{"compound": "orthorhombic Re2IrB6 (rhenium iridium boride)", "space_group": "#63", "method": "DFT-r2SCAN", "magnetic moment per atom [μ_B/atom]": 0.0}
{"compound": "tetragonal Si", "space_group": "#138", "method": "r2SCANh", "magnetic moment per atom [μ_B/atom]": 0.0}
{"compound": "trigonal K2F (potassium fluoride)", "space_group": "#164", "system": "(01-13) surface", "method": "DFT-r2SCAN", "surface energy γ [J m-2]": 0.2}
{"compound": "orthorhombic Cs2BiSb (cesium bismuth antimonide)", "space_group": "#19", "system": "temperature: 300", "method": "Boltzmann equation in PET-MAD, on a structure that the potential relaxed and DFT didn't", "κ_C/(κ_P + κ_C) at 300 K (phonon BTE, ML potential) [%]": 30.81, "fractional four-phonon scattering rate Γ_4/Γ_tot of heat-carrying phonons at 300 K from the Boltzmann transport equation (BTE) using an ML interatomic potential [%]": 21.8, "phonon MFP at 50% of cumulative κ_L at 300 K from the Boltzmann transport equation with an MLIP [nm]": 5.5, "MLIP lattice thermal conductivity in the a direction at 300 K from the phonon BTE [W/(m K)]": 0.15, "lattice contribution to the thermal conductivity along b at 300 K (Boltzmann transport, ML interatomic potential) [W/(m K)]": 0.29, "κ_ph ∥ c (300 K, BTE, ML potential) [W/(m K)]": 0.17}
{"compound": "BaAg2GeTe4", "space_group": "I-42m", "method": "DFT-HSE06", "E_form [eV/atom]": -0.6}
{"compound": "monoclinic Au6P12Si3Sn7", "space_group": "#5", "method": "AMSET without the carriers' screening of phonons (r2SCAN's bands fitted to HSE06's, with spin-orbit coupling)", "AMSET-predicted Seebeck coefficient α at n_h = 10¹⁹ cm⁻³ and T = 600 K [uV/K]": 433, "hole POP scattering rate at 600 K (undoped crystal) [per ps]": 37.4}
{"compound": "orthorhombic Au2InAlTe4 (gold indium aluminum telluride)", "space_group": "#23", "system": "temperature: 600, bands: hse06, carriers: holes, doping: 19", "method": "phonons at Γ and the response to a field (r2SCAN)", "ε_s (AMSET input)": 9.5, "effective POP energy [meV]": 21}
{"compound": "hexagonal CsAgSe (cesium silver selenide)", "space_group": "#194", "method": "r2SCAN+rVV10", "E_form [eV/atom]": -0.8}
{"compound": "Li2PtAl3O6", "space_group": "R-3m", "method": "DFT-r2SCAN", "E_form [eV/atom]": -2.7}
{"compound": "hexagonal CuS", "system": "(10-10) surface", "method": "DFT-r2SCAN", "surface energy γ [J m-2]": 0.5}
{"compound": "tetragonal Pb2SeTe", "space_group": "#141", "method": "r2SCAN+rVV10", "shear modulus [GPa]": 26, "E-modulus [GPa]": 65}
{"compound": "Cu2O", "space_group": "Pn-3m", "system": "temperature: 300", "method": "Boltzmann equation in PET-MAD, on a structure that the potential relaxed and DFT didn't", "κ_C/(κ_P + κ_C) at 300 K (phonon BTE, ML potential) [%]": 5.97, "fractional four-phonon scattering rate Γ_4/Γ_tot of heat-carrying phonons at 300 K from the Boltzmann transport equation (BTE) using an ML interatomic potential [%]": 27.6, "phonon MFP at 50% of cumulative κ_L at 300 K from the Boltzmann transport equation with an MLIP [nm]": 6.4, "MLIP lattice thermal conductivity in the a direction at 300 K from the phonon BTE [W/(m K)]": 4.23, "lattice contribution to the thermal conductivity along b at 300 K (Boltzmann transport, ML interatomic potential) [W/(m K)]": 4.23, "κ_ph ∥ c (300 K, BTE, ML potential) [W/(m K)]": 4.23, "expt.": "thermal conductivity 5 W/(m K) (300 K), thermal conductivity 0.0544 W/(cm K) (296.6 K, 99.9% pure, crystals with polycrystalline interface)"}
{"compound": "triclinic La2NiTiO6 (lanthanum nickel titanium oxide)", "space_group": "#2", "method": "DFT-r2SCAN", "maximum atomic magnetic moment μ_max [Bohr magnetons]": 1.59, "saturation magnetization [T]": 0.00, "energetic preference for ferromagnetism over the lowest-lying alternative ordering [meV per magnetic atom]": -91, "expt.": "La2NiTiO6 (P21/c): ordered moment 2.05 μB (for Ni, 1.5 K, neutron powder diffraction)"}
{"compound": "tetragonal Ag2BaGeS4", "space_group": "#121", "method": "DFT-HSE06", "calculated band gap [eV]": 1.7, "expt.": "band gap 2.12 eV (tetragonal)"}
{"compound": "tetragonal Lu2CrTh3O12 (lutetium chromium thorium oxide)", "space_group": "#111", "method": "DFT-r2SCAN", "shear modulus [GPa]": 57, "E-modulus [GPa]": 155}
{"compound": "orthorhombic BaGa2O10Sc2Sr3", "space_group": "#40", "method": "DD-RSH-CAM with spin-orbit coupling", "calculated band gap [eV]": 5.6}
{"compound": "orthorhombic NiPdO2 (nickel palladium oxide)", "space_group": "#53", "method": "Meep, on r2SCAN+U with the gap of HSE06", "extinction ratio of the wire-grid polariser at a wavelength of 365 nm [dB]": 16.5, "WGP transmission T (λ = 365 nm) [%]": 73}
{"compound": "orthorhombic Al2GeO5", "space_group": "#63", "method": "DFT-r2SCAN", "mass density [g cm⁻³]": 4.35, "energy above the lowest-energy combination of other phases [meV/atom]": 58, "cohesive energy E_c [eV/atom]": 5.86}
{"compound": "orthorhombic NaP3Si2", "space_group": "#36", "method": "DFT-HSE06", "calculated E_g (direct) [eV]": 2.17, "mass density [g cm⁻³]": 2.29, "energy above the lowest-energy combination of other phases [meV/atom]": 90}
{"compound": "cubic pyrochlore Cd2Nb2O7", "method": "DFT-r2SCAN", "shear modulus [GPa]": 86, "E-modulus [GPa]": 221}
{"compound": "tetragonal LiBeP (lithium beryllium phosphide)", "space_group": "#129", "system": "element: P", "method": "an NMR calculation (GIPAW in r2SCAN-L)", "maximum ³¹P shielding span [ppm]": 100}
{"compound": "monoclinic AsBe2P3Si2", "space_group": "#5", "method": "r2SCANh", "calculated E_g (direct) [eV]": 1.87, "calculated band gap in the presence of spin-orbit coupling [eV]": 1.71, "mass density [g cm⁻³]": 2.93, "energy above the lowest-energy combination of other phases [meV/atom]": 4}
{"compound": "AgNbO3", "space_group": "R3c", "method": "r2SCAN+rVV10", "average volume per atom [Å3/atom]": 12, "expt.": "AgNbO3 (Pbcm): volume 12.15 Å³/atom (292 K, diffraction)"}
{"compound": "trigonal C3Cl2Hf2Zr2", "space_group": "#164", "method": "r2SCAN+D4, with independent particles", "optical constant k of the film at 193 nm": 1.43, "real part of the film's complex refractive index at 193 nm": 2.28}